Calculated properties

## post-aragonite calcium carbonate (Pmmn, no. 59)
r²SCAN+rVV10 results
net moment: 0.00 μB per atom

## Ni3Fe2GeO8 (R3m)
DFT-r2SCAN results
energy of formation: -1.53 eV per atom

## ScSeBr (R3m, no. 160)
r²SCAN+rVV10 results
energy of formation: -1.92 eV per atom

## CeTh (P4/nmm, no. 129)
DFT-r2SCAN results
energy of formation: 0.03 eV per atom

## KFeVO<sub>4</sub> (I-4, no. 82)
DFT-PBE results
largest atomic moment: 3.12 μB
magnetisation: 0.36 T
size of the spin polarisation at Fermi level: 100 %
lead of parallel spins over the best other order: 34 meV per magnetic atom

## EuAgSb (P63/mmc)
DFT-r2SCAN results
shear modulus: 31 GPa
Young's modulus: 76 GPa
lab value: shear modulus = 30.4 GPa (hexagonal, Ag site fully occupied, ceramic, ultrasonic sound velocities), Young's modulus = 75.5 GPa (hexagonal, Ag site fully occupied, ceramic, ultrasonic sound velocities)

## manganese sesquioxide (Fdd2, no. 43), double counting: following, kelvin: 600
PBEsol+DMFT at 600 K, paramagnetic results
paramagnet's gap by DMFT: 2.0 eV
paramagnet's largest lasting local moment along one axis by DMFT: 3.9 μB
largest instantaneous local moment along one axis by DMFT: 3.99 μB
lab value: Mn2O3 (ζ, perovskite, P-1): band gap = 0.45 eV (direct)

## LuNbNS (P6<sub>3</sub>mc, no. 186)
DFT-PBE results
energy of formation: -1.33 eV per atom

## NaAg<sub>3</sub>Bi<sub>2</sub>O<sub>6</sub> (P6<sub>3</sub>22, no. 182)
evGW0 from r²SCAN results
least direct gap by evGW0: 2.47 eV

## TlBS3 (P21/c)
r²SCAN+rVV10 results
density: 4.90 g/cm³
energy above competing phases: 3 meV/atom
cohesive energy: 4.03 eV/atom

## strontium tetraborate (Pmn2<sub>1</sub>, no. 31)
DD-r²SCANH with spin-orbit coupling results
excess of the least direct gap over the band gap by DD-r2SCANH: 0.36 eV

## KMnP (P4/nmm, no. 129)
r²SCAN+rVV10 results
energy of formation: -0.70 eV per atom

## CsPbLuF<sub>6</sub> (C2/c, no. 15)
DFT-PBE results
volume: 19.1 Å³ per atom

## perovskite sodium uranate(V)
r²SCAN+U results
net moment: 0.00 μB per atom

## Li4FeCr3O8 (C2/m)
r²SCAN+U results
energy of formation: -2.29 eV per atom

## Na<sub>2</sub>MnF<sub>5</sub> (C2/c, no. 15)
r²SCAN+U results
density: 3.06 g/cm³
energy above competing phases: -8 meV/atom

## CaHg<sub>2</sub> (I4/mmm, no. 139)
DFT-r2SCAN results
volume: 25.0 Å³ per atom

## BeGeN<sub>2</sub> (P4<sub>1</sub>2<sub>1</sub>2, no. 92)
DFT-r2SCAN results
net moment: 0.00 μB per atom

## Sr<sub>2</sub>YCu<sub>2</sub>NbO<sub>8</sub> (P4/mmm, no. 123)
DFT-r2SCAN results
density: 5.83 g/cm³
energy above competing phases: 41 meV/atom
cohesive energy: 5.78 eV/atom

## RbPdCrF<sub>6</sub> (Amm2, no. 38)
r²SCAN+U results
largest atomic moment: 2.42 μB
magnetisation: 0.00 T
lead of parallel spins over the best other order: -83 meV per magnetic atom

## NbPb8Se (P3m1)
DFT-r2SCAN results
net moment: 0.00 μB per atom

## TaSbIF7 (P-1), no spin
r²SCAN+rVV10 results
volume: 18.6 Å³ per atom

## Mn<sub>4</sub>Ni<sub>3</sub>Cu<sub>3</sub>Si<sub>2</sub> (P-6m2, no. 187)
DFT-r2SCAN results
energy of formation: -0.32 eV per atom

## MnTcO<sub>3</sub> (R3c, no. 161), double counting: following, kelvin: 600
PBEsol+DMFT at 600 K results
magnetic ions' share of the states at the poorer edge of that gap: 66 %

## tetragonal RbCrF<sub>3</sub> perovskite
r²SCAN+U results
largest atomic moment: 3.10 μB
magnetisation: 0.00 T
lead of parallel spins over the best other order: -4 meV per magnetic atom

## LuMnO3 (Pnma)
DFT-HSE06 results
narrowing of the HSE06 gap on aligning the spins: 0.78 eV
HSE06 gap with parallel spins: 1.89 eV

## ScCrO2F2 (I41md)
DFT-HSE06 results
theoretical band gap: 4.13 eV

## Rb<sub>2</sub>MnCl<sub>5</sub> (Cmcm, no. 63)
r²SCAN+U+rVV10 results
energy of formation: -1.81 eV per atom

## YBiTe<sub>3</sub> (P2<sub>1</sub>/m, no. 11)
r²SCAN+rVV10 results
theoretical band gap: 0.22 eV

## TlMnTe<sub>2</sub> (C2/m, no. 12)
DFT-r2SCAN results
net moment: 0.00 μB per atom

## ordered CoSn<sub>0.5</sub>Ge<sub>0.5</sub>Te (P2<sub>1</sub>, no. 4)
DFT-PBE results
net moment: 0.00 μB per atom

## KNaTl2S4 (P4/mcc)
DFT-r2SCAN results
volume: 24.8 Å³ per atom